Bi3InS6 (P21/m) by optB86b-vdW -> formation energy -0.46 eV per atom
GdAu (Cmcm) by r2SCAN -> largest atomic moment 7.14 μB, magnetisation 0.00 T, size of the spin polarisation at Fermi level 0.00 %, lead of parallel spins over the best other order -19 meV per magnetic atom
ordered Mg0.2Hg0.8Se (I-4) by HSE06 -> theoretical least direct gap 0.58 eV
CoIn3 (P42/mnm) by r2SCAN -> density 8.17 g/cm³, cohesive energy 2.99 eV/atom, states at Fermi level 0.23 per eV per atom
fluoborite (Mg3(BO3)F3), (10-11) surface plane by r2SCAN -> ionization energy 6.81 eV
Sc3MgAg4 (P4/mmm) by PBEsol -> bulk modulus 86 GPa
PbGe2O6 (P42/mnm) by r2SCAN -> formation energy -1.46 eV per atom
Cu3TaSe2S2 (Cmm2) by Boltzmann equation in the hybrid HSE06 -> share of the lattice thermal conductivity that is tunnelling between modes at 300 K by the Boltzmann equation in HSE06 1.11 %, ratio of the best direction's lattice thermal conductivity to the worst's at 300 K by the Boltzmann equation in HSE06 1.12, lattice thermal conductivity in its worst direction at 300 K by the Boltzmann equation in HSE06 4.48 W/(m K), mean width of the phonons, as a share of their frequency, in HSE06 at 300 K 2.4 %, mean lattice thermal conductivity in HSE06 at 300 K 4.65 W/(m K)
CdAlSbSe (R3m), (01-15) surface by r2SCAN (remark: may be polar) -> surface energy 0.66 J/m²
ordered Ga0.5Al0.5N (P3m1) by HISS -> theoretical band gap by HISS 5.11 eV, theoretical excess of the least direct gap over the band gap by HISS 0.00 eV
B2 ScCd by r2SCAN -> phonon-limited resistivity at 300 K 18.3 μΩ cm
Ca2Ga6O11 (Pnnm) by PBE0 -> magnetic moment 0.00 μB per atom
Sr3GaN3 (P63/m), (10-12) surface plane by r2SCAN -> surface energy 0.78 J/m²
CaAg6Ge2 (P-3m1), (0001) surface plane by r²SCAN+rVV10 -> work function 2.34 eV
Nb2O2(Se2O5)(SeO3)2 (Pc) by r2SCAN -> formation energy -1.53 eV per atom
cubic Laves phase YbNi2 by r2SCAN -> theoretical band gap 0.00 eV; vs measured: band gap = 0 eV (a metal, no gap)
SrCu2SiSe4 (I222) by r2SCAN -> magnetic moment 0.00 μB per atom
ordered Hf0.5Zr0.5Tc (Fm-3m) by r2SCAN -> volume 17.4 Å³ per atom
InBr2 (Pnna) by r²SCANh, of the electrons alone, at long wavelengths -> birefringence 0.089, refractive index 1.917
Tm2Ni2In (P4/mbm) by r2SCAN -> volume 18.9 Å³ per atom
ordered AgIn0.5Ga0.5Te2 (I-4) by r²SCAN+rVV10 -> lattice thermal conductivity along a at 300 K by the Boltzmann equation in r2SCAN 1.50 W/(m K), lattice thermal conductivity along b at 300 K by the Boltzmann equation in r2SCAN 1.50 W/(m K), lattice thermal conductivity along c at 300 K by the Boltzmann equation in r2SCAN 1.42 W/(m K), free path beyond which half of the heat is carried at 300 K by the Boltzmann equation in r2SCAN 67.7 nm, mean lattice thermal conductivity with one isotope of each element at 300 K by the Boltzmann equation in r2SCAN 1.48 W/(m K), share of the heat-carrying phonons' scattering that is by four-phonon collisions at 300 K by the Boltzmann equation in r2SCAN 28.7 %
spinel CoCr2O4 (Fd-3m) by Boltzmann equation in r²SCAN+U (remark: without scattering by spins) -> ratio of the best direction's lattice thermal conductivity to the worst's at 300 K by the Boltzmann equation in r2SCAN+U 1.00, lattice thermal conductivity in its worst direction at 300 K by the Boltzmann equation in r2SCAN+U 54.14 W/(m K), mean lattice thermal conductivity in r2SCAN+U at 300 K 54.14 W/(m K)
Ta3N5 (Cmcm) by a fit to the RPA's screening (on r²SCAN's bands) -> inverse range of the screening 1.39 Å⁻¹
Sn2O3 (R-3), wavelength: 589 by HSE06 -> refractive index at 589 nm on HSE06's bands 1.97, birefringence at 589 nm on HSE06's bands 0.045
ZnRuO4 (P2/c), gap: HSE06, wavelength: 193, period: 100, width: 30, height: 100 by Meep, on r²SCAN with the gap of HSE06 -> wire-grid extinction ratio at 193 nm 25.2 dB, wire-grid transmittance at 193 nm 42 %
ScAsTe (Pnma) by r²SCAN+rVV10 -> formation energy -1.14 eV per atom
SrAl(BO3)F2 (P-62c) by r2SCAN -> bulk modulus 89 GPa
Mg2TeO5 (Cmcm), (110) surface by r2SCAN -> surface energy 0.84 J/m²
CdInSbSe (R3m) by r²SCAN+rVV10 -> density 5.60 g/cm³, energy above competing phases 36 meV/atom, cohesive energy 2.78 eV/atom
Nd3Bi2Se (P-3m1) by r²SCAN+rVV10 -> volume 31.3 Å³ per atom
CaMoF6 (R-3) by r²SCAN+U -> volume 16.3 Å³ per atom
ZnInGaO4 (R3m) by HSE06 -> formation energy -1.73 eV per atom